DFT results

Experimentally, TiCo2Sn (Fm-3m) has a formation enthalpy of -154 kJ/mol (powder, 298 K, high-temperature direct synthesis calorimetry).
Task: estimate the LDA result for Heusler TiCo2Sn (Fm-3m) (remark: doubtful: it includes the strain energy of another functional's geometry).
Answer: energy of formation -0.4 eV per atom

Q: What does EAM (force field) give for Fe2PdPtNi4 (#25) (SL with (m, n) = (1, 1))?
A: The volume is 12 Å³ per atom.